tetragonal CuAlS2(110)/cubic BeSe(110)
functional: r2SCAN+rVV10
work of separation: 1.44 J/m²
shortest interatomic distance across the interface: 2.06 Å
interface dipole Δ: 0.0715 eV

cubic RbCaF3(100)/cubic KCl(100)
functional: r2SCAN+rVV10
work of separation: 0.685 J/m²
shortest interatomic distance across the interface: 2.72 Å
interface dipole Δ: -1.07 eV

hexagonal Nb2AlC(0001)/hexagonal GaN(0001)A, coincidence cell 2
functional: r2SCAN+rVV10
remark: this method failed a lab check: work of separation
work of separation: 4.80 J/m²

Ti5B6 (space group Cmmm, #65)
functional: DFT-r2SCAN
formation energy per atom: -0.95 eV atom⁻¹

orthorhombic SrV2O6(100)/cubic PbS(111)
functional: r2SCAN+rVV10
work of separation: 0.246 J/m²
shortest interatomic distance across the interface: 2.67 Å
interface dipole Δ: 2.20 eV

cubic RuAl(110)/antifluorite Na2Te(110)
functional: r2SCAN+rVV10
shortest interatomic distance across the interface: 2.75 Å
interface dipole Δ: 1.90 eV

cubic CaTe(100)/tetragonal SrS2(112) heterojunction, coincidence cell 3
functional: r2SCAN+rVV10 with HSE06 band edges
valence band offset (film relative to the substrate): 0.454 eV
conduction band offset (film relative to the substrate): 0.103 eV

BeGeN2 (space group P41212, #92)
functional: TASK
calculated energy gap: 4.69 eV
observed: BeGeN2 (Pmc21): band gap = 4.9 eV (powder, diffuse reflectance)

YSr2Tl3O8 (space group P21/m, #11)
functional: DFT-r2SCAN
cell volume per atom: 14.8 Å^3/atom

cubic ZnSe(110)/orthorhombic SiS2(010), coincidence cell 4
functional: r2SCAN+rVV10
work of separation: 0.201 J/m²
shortest interatomic distance across the interface: 3.06 Å
interface dipole Δ: 0.283 eV

trigonal Si3N4(10-10)/orthorhombic AlInN2(100) [wurtzite (11-20)]
functional: r2SCAN+rVV10
work of separation: 3.32 J/m²
shortest interatomic distance across the interface: 1.75 Å
interface dipole Δ: 2.49 eV

Rh(001) on a Ga2O3(010) (β-gallia type) substrate
functional: r2SCAN+rVV10
remark: this method failed a lab check: a work of adhesion's change between two substrates
work of separation: 2.51 J/m²
work of adhesion (capped at twice the metal surface energy): 2.51 J/m²
Young contact angle θY: 101 °

interface between Er0.6Sr0.4O1.3 and GaN
functional: r2SCAN with hybrid band edges
remark: a learned potential made the glass; this method failed a lab check: barrier for electrons; 4f levels left out
conduction-band offset ΔEc (insulator relative to the semiconductor): 1.44 eV

hexagonal CdS(10-10)/hexagonal MnTe(10-10)
functional: r2SCAN+rVV10
work of separation: 0.704 J/m²
shortest interatomic distance across the interface: 2.50 Å
interface dipole Δ: -0.287 eV

hexagonal Co(0001)/hexagonal ZnO(0001)A
functional: r2SCAN+rVV10
remark: this method failed a lab check: work of separation
work of separation: 2.35 J/m²

trigonal MgCl2(0001)/tetragonal MgAs4(100) heterojunction
functional: r2SCAN+rVV10 with HSE06 band edges
valence band offset (film relative to the substrate): -4.27 eV
conduction band offset (film relative to the substrate): 1.33 eV

Pnma SrHfO3(001) on Imma MgB7(010)
functional: r2SCAN+rVV10
work of separation: 2.28 J/m²
shortest interatomic distance across the interface: 1.48 Å
interface dipole Δ: -1.31 eV

Hf(0001) on an orthorhombic perovskite-structured SrHfO3(001) substrate
functional: r2SCAN+rVV10
metal–substrate distance: 1.33 Å

tetragonal HfO2(001)/tetragonal Zr3GeO8(001)
functional: r2SCAN+rVV10
work of separation: 3.32 J/m²
shortest interatomic distance across the interface: 2.14 Å
interface dipole Δ: 0.460 eV

orthorhombic ZnGeN2(010)/4H SiC(11-20) heterojunction
functional: r2SCAN+rVV10 with HSE06 band edges
valence band offset (film relative to the substrate): -0.979 eV
conduction band offset (film relative to the substrate): -0.856 eV

TaZrB4(11-24) surface (space group P6/mmm, #191)
functional: DFT-r2SCAN
surface energy γ: 2.41 J/m²

cubic CdTe(110)/cubic BaTe(100) heterojunction
functional: r2SCAN+rVV10 with HSE06 band edges
valence band offset (film relative to the substrate): 0.201 eV
conduction band offset (film relative to the substrate): -0.551 eV

P-3m1 MgBr2(0001) on P-4m2 Si3Ge(210) [diamond structure (310)]
functional: r2SCAN+rVV10 with HSE06 band edges
valence band offset (film relative to the substrate): -3.05 eV
conduction band offset (film relative to the substrate): 1.58 eV

monoclinic NbAs2(20-1)/tetragonal LiOH(001)
functional: r2SCAN+rVV10
remark: this method failed a lab check: work of separation
work of separation: 0.350 J/m²